We ran PBE+U on F6Ni3O6V4 (space group C2, no. 5) and found that its average volume per atom is 13.3 Å³/atom.
We ran DFT (PBE) on C2Hf3N3Zr2 (space group R3m, no. 160) (biaxially strained by -0.8% in the (0001) plane) and found that its density of states within about 0.2 eV of the Fermi energy is 0.238 states/eV per atom, its strain energy Es is 2.669 meV/atom and its average in-plane normal stress (+ tensile, − compressive) is -4.210 GPa.
We ran MACE-MPA-0 (machine-learned potential) on A-site-ordered perovskite CaMn3O12V4 and found that its average volume per atom is 10.7 Å³/atom.
We ran DFT (LDA) on Ca2InN (space group Cmcm, no. 63) and found that its average volume per atom is 20.5 Å³/atom. As measured, it has a volume of 22.16 Å³/atom (diffraction).
When Fe3Y (space group R-3m, no. 166) (biaxially strained by +1% in the (0001) plane) is calculated with DFT (PBEsol), the a-axis lattice constant is 5.031 angstrom, the c is 23.66 angstrom, the volumetric mass density is 7.389 g/cm3, the ⟨dNN⟩ is 2.529 angstrom, the shortest Y–neighbor distance in the first coordination shell is 2.900 angstrom and the first-shell Y bond distance (max.) is 3.359 angstrom. Measurements on unstrained Fe3Y (PuNi3 type, R-3m) find a = 5.133, c = 24.6 Å.
We ran DFT (PBEsol) on Ge2Si3 (space group Cm, no. 8) (biaxially strained by -1% in the (010) plane) and found that its a-axis lattice constant is 12.85 angstrom, its lattice constant b is 3.936 angstrom, its c is 9.487 angstrom, its volumetric mass density is 3.655 g/cm3, its ⟨dNN⟩ is 2.360 angstrom and its shortest Si–neighbor distance in the first coordination shell is 2.332 angstrom.
When a sheet of GeS8Sn3 is calculated with hybrid DFT (HSE06), the electron affinity is 5.13 eV.
We ran DFT (PBEsol) on C3Si2 (space group R3m) (-2% biaxial strain in the (11-20) plane) and found that its strain energy Es is 14.28 meV/atom and its average in-plane normal stress (+ tensile, − compressive) is -11.95 GPa.